DFT results

Formula, Space group, Case, observed, Method, Remark, Result
In2PbGeO4, P-3m1, at 4 GPa, -, PBE+D3, -, electronic density of states near the Fermi level (within about 0.2 eV) 0.365 states/eV per atom
VTaC2, "P-6m2, No. 187", -, -, r²SCAN, -, electronic density of states near the Fermi level (within about 0.2 eV) 0.450 states/eV per atom; Fermi velocity averaged over the Fermi surface 3.848 10⁵ m/s
ordered Ta0.5Nb0.5N, "P3m1, No. 156", -, -, TPSS, -, electronic density of states near the Fermi level (within about 0.2 eV) 0.246 states/eV per atom; Fermi velocity averaged over the Fermi surface 3.318 10⁵ m/s
Mn2FeCo, Pmm2, -2% uniaxial strain along [001], -, GGA-PBEsol, doubtful, electronic density of states near the Fermi level (within about 0.2 eV) 1.111 states/eV per atom; Fermi velocity averaged over the Fermi surface 2.824 10⁵ m/s; elastic strain energy 5.908 meV/atom; tension-positive uniaxial stress -9.624 GPa
CoPtNi2, P2/m, -, -, r2SCAN+rVV10, -, electronic density of states near the Fermi level (within about 0.2 eV) 0.809 states/eV per atom; Fermi velocity averaged over the Fermi surface 3.328 10⁵ m/s; spin polarization near the Fermi level -60.56 %; highest spin moment of any atom 2.029 μB
ordered ZnS0.5Se0.5, "R-3m, No. 166", -, -, vdW-DF-cx, -, electronic density of states near the Fermi level (within about 0.2 eV) 0.225 states/eV per atom; Fermi velocity averaged over the Fermi surface 3.999 10⁵ m/s
CoNiO2, R-3m, +1.2% biaxial strain in the (11-20) plane, -, GGA-PBEsol, -, electronic density of states near the Fermi level (within about 0.2 eV) 0.663 states/eV per atom; Fermi velocity averaged over the Fermi surface 1.341 10⁵ m/s; spin polarization near the Fermi level -97.62 %; highest spin moment of any atom 2.368 μB
Pt3TeSe5, "Cm, No. 8", -1.6% biaxial strain in the (010) plane, -, PBE+D3(BJ), -, electronic density of states near the Fermi level (within about 0.2 eV) 0.282 states/eV per atom; elastic strain energy 4.987 meV/atom; average of the two in-plane principal stresses (tension taken as positive) -2.486 GPa
NbMoSe2S2, P3m1, -, -, SCAN, -, electronic density of states near the Fermi level (within about 0.2 eV) 0.451 states/eV per atom
MoReS4, -, "sheet, +0.5% uniaxial strain in its plane, at right angles to a shortest lattice vector", -, GGA-PBE, -, electronic density of states near the Fermi level (within about 0.2 eV) 0.555 states/eV per atom; elastic strain energy 0.190 meV/atom; uniaxial membrane stress (negative in compression) 0.433 N/m
RuPb2TaO6, Fm-3m, -2% biaxial strain in the (111) plane, -, GGA-PBE, -, electronic density of states near the Fermi level (within about 0.2 eV) 0.329 states/eV per atom; spin polarization near the Fermi level -80.41 %; highest spin moment of any atom 0.757 μB; elastic strain energy 7.175 meV/atom; average of the two in-plane principal stresses (tension taken as positive) -4.348 GPa
Ti2NbTa2C5, "R3m, No. 160", "-3% uniaxial strain along [0001], other dimensions held", -, GGA-PBEsol, -, electronic density of states near the Fermi level (within about 0.2 eV) 0.315 states/eV per atom; elastic strain energy 17.21 meV/atom; tension-positive uniaxial stress -17.49 GPa
bct In, -, -, -, PW91, -, electronic density of states near the Fermi level (within about 0.2 eV) 0.469 states/eV per atom; Fermi velocity averaged over the Fermi surface 14.22 10⁵ m/s
CsCl-type RuTi, -, -, -, DFT-LDA, -, electronic density of states near the Fermi level (within about 0.2 eV) 0.261 states/eV per atom; Fermi velocity averaged over the Fermi surface 7.080 10⁵ m/s
mackinawite (FeS), "P4/nmm, No. 129", on the lattice of FeSe, -, rVV10, doubtful, electronic density of states near the Fermi level (within about 0.2 eV) 0.532 states/eV per atom; Fermi velocity averaged over the Fermi surface 2.937 10⁵ m/s; shear modulus (VRH average) 18.09 GPa; modulus of elasticity (Hill average) 42.76 GPa; c11 122.0 GPa; c12 61.27 GPa
ZrTaCN, "R3m, No. 160", -, -, DFT-LDA, -, electronic density of states near the Fermi level (within about 0.2 eV) 0.294 states/eV per atom; Fermi velocity averaged over the Fermi surface 7.657 10⁵ m/s
CoCu5, P-3m1, -, -, GGA-PBEsol, -, electronic density of states near the Fermi level (within about 0.2 eV) 0.528 states/eV per atom; spin polarization near the Fermi level -39.90 %; highest spin moment of any atom 1.558 μB
ZrTiSe4, P2/m, "+1.5% biaxial strain in the (100) plane, other dimensions held", -, GGA-PBEsol, -, electronic density of states near the Fermi level (within about 0.2 eV) 0.145 states/eV per atom
AlCu, "P4/mmm, No. 123", +2.25% biaxial strain in the (001) plane, -, PBE+D3, -, electronic density of states near the Fermi level (within about 0.2 eV) 0.312 states/eV per atom; Fermi velocity averaged over the Fermi surface 8.986 10⁵ m/s
TiW3CN3, "P3m1, No. 156", -, -, GGA-PBEsol, -, electronic density of states near the Fermi level (within about 0.2 eV) 0.448 states/eV per atom
Cu2CoMnO4, "I-4m2, No. 119", -1% biaxial strain in the (001) plane, -, GGA-PBEsol, -, electronic density of states near the Fermi level (within about 0.2 eV) 0.409 states/eV per atom; spin polarization near the Fermi level 43.13 %; highest spin moment of any atom 3.567 μB; elastic strain energy 1.814 meV/atom; average of the two in-plane principal stresses (tension taken as positive) -3.019 GPa
beta-brass (CuZn), "Pm-3m, No. 221", -, "C12 = 109.7 GPa (experiment), C44 = 82.4 GPa (298 K, adiabatic)", GGA-PBEsol, -, electronic density of states near the Fermi level (within about 0.2 eV) 0.244 states/eV per atom; Fermi velocity averaged over the Fermi surface 13.49 10⁵ m/s; c12 135.1 GPa; c44 100.3 GPa
Fe2Co3Cu3, P4mm, +3.6% biaxial strain in the (001) plane, -, GGA-PBE, -, electronic density of states near the Fermi level (within about 0.2 eV) 0.787 states/eV per atom; spin polarization near the Fermi level -60.89 %; highest spin moment of any atom 2.740 μB; elastic strain energy 9.584 meV/atom; average of the two in-plane principal stresses (tension taken as positive) 3.250 GPa
SmRuSi, "P4/nmm, No. 129", +0.8% biaxial strain in the (001) plane, -, GGA-PBEsol, -, electronic density of states near the Fermi level (within about 0.2 eV) 3.685 states/eV per atom; spin polarization near the Fermi level 91.57 %; highest spin moment of any atom 5.496 μB; elastic strain energy 1.348 meV/atom; average of the two in-plane principal stresses (tension taken as positive) 1.558 GPa